First-principles data

compound  symmetry  case  functional  remark  result  experiment
MoO3  Cmcm  -  GGA-PBEsol  doubtful: it includes the strain energy of another functional's geometry  structural energy difference relative to the P21/m form 12.03 meV/atom  -
dichlorotrisulfane  P2_1/c  -  PBE+D3(BJ)  -  calculated minimum direct band gap 1.846 eV  -
TiHf2N3  Immm  -  GGA-PBE  -  longest Hf bond length in the first coordination shell 2.255 Å  -
Co5Ru  Amm2  -  GGA-PBEsol  -  length of lattice vector a 3.993 Å; b-axis lattice constant 2.509 Å; lattice parameter c 12.96 Å; D_calc 10.12 g cm⁻³; average nearest-neighbor distance ⟨d_NN⟩ 2.446 Å; shortest Co–neighbor distance in the first coordination shell 2.418 Å  -
ScAgSTe  P1  -  GGA-PBE  -  mean atomic volume 28.9 Å³ per atom  -
SnWS2Se2  P2/m  at 2 GPa  rev-vdW-DF2  -  mean atomic volume 21.4 Å³ per atom  -
wurtzite GaP  P63mc  -0.8% uniaxial strain along [0001]  BLYP+D3  -  mean atomic volume 21.4 Å³ per atom  unstrained GaP (F-43m): volume = 20.24 Å³/atom (diffraction)
InCd2PO2  I4/mmm  -  r2SCAN meta-GGA  doubtful: it includes the strain energy of another functional's geometry  formation energy from the elements -0.66 eV per atom  -
MoVS2Te2  P3m1  -  PBE+D3(BJ)  -  formation energy from the elements -0.61 eV per atom  -
NbTi3N4  R-3m  -  PET-OMat-S (machine-learned potential)  -  G_VRH 137.6 GPa; Young's modulus E in the Hill approximation 353.5 GPa; stiffness matrix element C11 446.8 GPa; stiffness matrix element C12 169.6 GPa; stiffness matrix element C13 203.7 GPa; stiffness matrix element C33 412.3 GPa  -
SiGe  P3m1  at 1 GPa  GGA-PBEsol  -  change in cell volume -1.173 %  -
MoCrN2  Pmm2  +2% biaxial strain in the (001) plane  GGA-PBE  -  mean atomic volume 9.4 Å³ per atom  -
HgPd3  Pm-3m  -  r2SCAN+rVV10  -  average DOS within approximately ±0.2 eV of the Fermi level 0.942 states/eV per atom; average electron speed at the Fermi level 3.594 10⁵ m/s; G_VRH 36.61 GPa; Young's modulus E in the Hill approximation 102.3 GPa; stiffness matrix element C11 189.4 GPa; stiffness matrix element C12 155.1 GPa  -
Y2SiGeO7  Cm  -3% uniaxial strain along [010], other dimensions held  GLLB-SC  doubtful  hole conductivity effective mass (directional harmonic mean) 2.961 m_e  -
InLi3  I4/mmm  -  GGA-PBE  -  mean atomic volume 18.5 Å³ per atom  -
vacancy-ordered double perovskite cesium chlorostannate  -  on the lattice of Tl2SnCl6  GGA-PBE  -  electron effective mass 0.53 m_e  -
ReVS4  -  2D sheet, +4.5% uniaxial strain along a shortest lattice vector  HSE06 hybrid DFT  -  VBM depth below vacuum 6.05 eV  -
MgSnN2  P3m1  -  PW91  -  min. optical phonon freq. at Γ (imag. as negative) 129.8 cm^-1  -
ZnTiTe4  P2/m  -  rVV10  -  average distance from the Zn site to its 6 nearest neighbors 2.905 Å  -
Si4C3Ge  Cm  -4.5% uniaxial strain along [100]  GGA-PBEsol  -  length of lattice vector a 11.76 Å; b-axis lattice constant 3.239 Å; lattice parameter c 5.719 Å; D_calc 3.725 g cm⁻³; average nearest-neighbor distance ⟨d_NN⟩ 1.939 Å; shortest Si–neighbor distance in the first coordination shell 1.864 Å  -
SrBaNBr  R3m  -  HSE06@PBE  -  calculated bandgap energy 2.58 eV  -
In2Cu3Ag3  Pmm2  -1% uniaxial strain along [100]  GGA-PBEsol  -  mean atomic volume 16.5 Å³ per atom  -
Co2P  Fm-3m  on the lattice of Ir2P  GGA-PBE  -  min. optical phonon freq. at Γ (imag. as negative) 175.1 cm^-1  -
PbZrBr6  -  sheet, -3% biaxial strain in its plane  rSCAN  -  calculated minimum direct band gap 2.947 eV  -
GaAgPtLi  F-43m  -  GGA-PBE  without LO-TO splitting  top zone-centre optical mode 331 cm^-1  -
Fe2CoNiB2  Pma2  -  GGA-PBEsol  -  length of lattice vector a 4.190 Å; b-axis lattice constant 4.944 Å; lattice parameter c 4.942 Å; D_calc 8.141 g cm⁻³; average nearest-neighbor distance ⟨d_NN⟩ 2.108 Å  -
Cd6S5Se  P3m1  -0.8% biaxial strain in the (10-10) plane  HSE06@PBE  -  calculated bandgap energy 1.70 eV  -
PtSnS2Te2  P2/m  +1.5% biaxial strain in the (001) plane  GGA-PBEsol  -  b-axis lattice constant 3.962 Å; lattice parameter c 6.572 Å; D_calc 7.130 g cm⁻³; average nearest-neighbor distance ⟨d_NN⟩ 2.535 Å; shortest S–neighbor distance in the first coordination shell 2.390 Å; longest S bond length in the first coordination shell 2.665 Å  -
Al2InN3  Cm  -  HSE06@PBE  -  calculated bandgap energy 2.81 eV  -
Al6Cu2NiMn3  P2/m  at 3 GPa  SevenNet-0 (machine-learned potential)  -  mean atomic volume 12.6 Å³ per atom  -
NiCoGe4  R-3m  -1% uniaxial strain along [0001]  DFT-LDA  -  average DOS within approximately ±0.2 eV of the Fermi level 0.316 states/eV per atom; strain-induced change in total energy 0.584 meV/atom; tension-positive uniaxial stress -1.414 GPa  -
AgWO3  Pm-3m  -  r2SCAN meta-GGA  -  formation energy from the elements -1.59 eV per atom  -